junction between NaSbO$_3$ and BiGa$_{0.25}$Sc$_{0.75}$O$_3$ on SrTiO$_3$(001) by a dielectric-dependent hybrid with spin–orbit coupling (remark: this method failed a lab check: barrier for electrons) -> E$_c$(BiGa$_{0.25}$Sc$_{0.75}$O$_3$) - E$_c$(NaSbO$_3$) 1.86 eV
hexagonal CdSe(10-10)/CsPbF$_3$(100) heterointerface by r2SCAN+rVV10 with HSE06 band edges -> E$_v$(CdSe) - E$_v$(CsPbF$_3$) -1.07 eV, E$_c$(CdSe) - E$_c$(CsPbF$_3$) -2.37 eV
junction between PbTiO$_3$ and NaTa$_{0.25}$Sb$_{0.75}$O$_3$ on LSAT(001) by a dielectric-dependent hybrid with spin–orbit coupling -> E$_v$(PbTiO$_3$) - E$_v$(NaTa$_{0.25}$Sb$_{0.75}$O$_3$) 2.14 eV, calculated bandgap of PbTiO$_3$ 2.30 eV, calculated bandgap of NaTa$_{0.25}$Sb$_{0.75}$O$_3$ 4.61 eV
P21/c As2S3(010) on Imma Zn2SnO4(010) [spinel (110)] by r2SCAN+rVV10 -> ideal work of separation (W$_{sep}$) 0.717 J/m^2, shortest film–substrate distance 1.82 Å, potential step due to the interface dipole 0.226 eV
P63mc InN(11-20) on Fd-3m ZnGa2O4(100) by r2SCAN+rVV10 -> shortest film–substrate distance 1.90 Å, potential step due to the interface dipole -1.54 eV
SnF$_4$(001)/Ge(100) junction by r2SCAN+rVV10 -> ideal work of separation (W$_{sep}$) 0.477 J/m^2, shortest film–substrate distance 2.03 Å, potential step due to the interface dipole 1.96 eV
C16 Zr2Ni in I4/mcm by DFT (r2SCAN) -> volume 18.3 A^3/atom [experiment: volume = 18.32 Å³/atom (diffraction)]
Fm-3m BaO(100) on Pnma Sb2Se3(100) by r2SCAN+rVV10 with HSE06 band edges -> E$_v$(BaO) - E$_v$(Sb$_2$Se$_3$) 0.510 eV, E$_c$(BaO) - E$_c$(Sb$_2$Se$_3$) 2.40 eV
Mo(111) deposited on MgTe(10-10) by r2SCAN+rVV10 with HSE06 band edges (remark: this method failed a lab check: a barrier's change between two metals on one substrate) -> Schottky barrier Φ$_n$ 1.60 eV, Schottky barrier Φ$_p$ 1.51 eV
Sc3ZrO in P4/mmm by DFT (r2SCAN) -> incompressibility 85 GPa
Fm-3m Pb(100) on F-43m ZnS(100) by r2SCAN+rVV10 with HSE06 band edges (remark: this method failed a lab check: a barrier's change between two metals on one substrate) -> Schottky barrier Φ$_n$ 1.72 eV, Schottky barrier Φ$_p$ 1.69 eV
tetragonal Zr$_3$P in I-4, no. 82, (141) face by DFT (r2SCAN) -> surface energy σ 1.82 J/m^2
MgCl$_2$(0001)/Cu$_2$CdSiS$_4$(010) heterointerface by r2SCAN+rVV10 with HSE06 band edges -> E$_v$(MgCl$_2$) - E$_v$(Cu$_2$CdSiS$_4$) -3.11 eV, E$_c$(MgCl$_2$) - E$_c$(Cu$_2$CdSiS$_4$) 1.53 eV
BeO(10-10)/TiS$_2$(0001) junction by r2SCAN+rVV10 -> ideal work of separation (W$_{sep}$) 0.349 J/m^2, shortest film–substrate distance 2.87 Å, potential step due to the interface dipole -0.105 eV
Pnma SrZrO3(010) on Amm2 KNbO3(100) by r2SCAN+rVV10 -> ideal work of separation (W$_{sep}$) 1.02 J/m^2, shortest film–substrate distance 2.22 Å, potential step due to the interface dipole 1.96 eV
Ir$_2$Si(010) deposited on Si(110) by r2SCAN+rVV10 with HSE06 band edges (remark: this method failed a lab check: a barrier's change between two metals on one substrate) -> Schottky barrier Φ$_n$ 0.354 eV, Schottky barrier Φ$_p$ 0.762 eV
Au(111)/MgF$_2$(100) junction by r2SCAN+rVV10 (remark: this method failed a lab check: work of separation) -> ideal work of separation (W$_{sep}$) 0.319 J/m^2
VH$_2$(111) deposited on AlSb(111)B by r2SCAN+rVV10 with HSE06 band edges (remark: this method failed a lab check: a barrier's change between two metals on one substrate) -> Schottky barrier Φ$_n$ 1.07 eV, Schottky barrier Φ$_p$ 0.481 eV
β-Al0.5In0.25Ga1.25O3/β-Al1.5In0.25Ga0.25O3 on β-Al0.75Ga1.25O3(−201) by a dielectric-dependent hybrid with spin–orbit coupling -> E$_c$(β-Al$_{1.5}$In$_{0.25}$Ga$_{0.25}$O$_3$) - E$_c$(β-Al$_{0.5}$In$_{0.25}$Ga$_{1.25}$O$_3$) 0.764 eV, calculated bandgap of β-Al$_{0.5}$In$_{0.25}$Ga$_{1.25}$O$_3$ 5.25 eV, calculated bandgap of β-Al$_{1.5}$In$_{0.25}$Ga$_{0.25}$O$_3$ 6.37 eV
SnO$_2$(100)/Rb$_2$PtS$_2$(001) heterointerface by r2SCAN+rVV10 with HSE06 band edges -> E$_v$(SnO$_2$) - E$_v$(Rb$_2$PtS$_2$) -3.01 eV, E$_c$(SnO$_2$) - E$_c$(Rb$_2$PtS$_2$) -2.57 eV
Ag(111)/Cr$_2$AlC(0001) junction by r2SCAN+rVV10 -> ideal work of separation (W$_{sep}$) 3.45 J/m^2, shortest film–substrate distance 2.82 Å, work function difference (Ag minus Cr$_2$AlC) -0.151 eV
BaO(100)/CaMg$_2$Sb$_2$(0001) junction by r2SCAN+rVV10 -> ideal work of separation (W$_{sep}$) 1.04 J/m^2, shortest film–substrate distance 2.01 Å, potential step due to the interface dipole -2.35 eV
NbBO$_4$(110)/SrSb$_2$O$_6$(11-20) junction by r2SCAN+rVV10 -> ideal work of separation (W$_{sep}$) 1.65 J/m^2, shortest film–substrate distance 1.88 Å, potential step due to the interface dipole 1.10 eV
hexagonal CuZr$_5$Te$_4$ in P-6m2, no. 187 by r2SCAN+rVV10 (remark: the magnetic order is undecided) -> net magnetization 0.11 μB per atom